Cd3Mg2Se2Te3 (space group Imm2), at 4 GPa / r2SCAN meta-GGA (remark: without LO-TO splitting) / highest optical phonon frequency at Γ 315 cm^-1
Si7C (space group Amm2), -1% biaxial strain in the (010) plane / DFT (PBEsol) (remark: doubtful) / electron-phonon resistivity at 300 K 55 uOhm cm
Sn4Te5 (space group I4/m) / MACE-MPA-0 (machine-learned potential) / B0 27 GPa
AuLi4NI2 (space group Immm) / MS0 / atomic volume 21 Å³/atom
cesium niobate (space group R3m) / r²SCAN0 / calculated energy band gap 5.8 eV
CdPb5S6 (space group C2/m) / SCAN+rVV10 (remark: doubtful: it includes the strain energy of another functional's geometry) / enthalpy of formation -0.6 eV per atom
Mg4RbP2Sb (space group P4/mmm) / DFT (PBEsol) (remark: doubtful) / relative permittivity εr (electronic contribution, averaged over directions) 7.481 / average lattice thermal conductivity at 300 K 1.406 W m⁻¹ K⁻¹ / κph(300 K) perpendicular to the c axis 1.945 W m⁻¹ K⁻¹ / phonon thermal conductivity along the c-axis at 300 K 0.329 W m⁻¹ K⁻¹ / orientation-averaged phonon thermal conductivity at 300 K for isotopically pure material 1.446 W m⁻¹ K⁻¹ / n∞ (orientational average) 2.735
aluminum (space group Fm-3m) / EAM (force field) / atomic volume 16 Å³/atom; vs experiment: volume 16.41 Å³/atom (diffraction)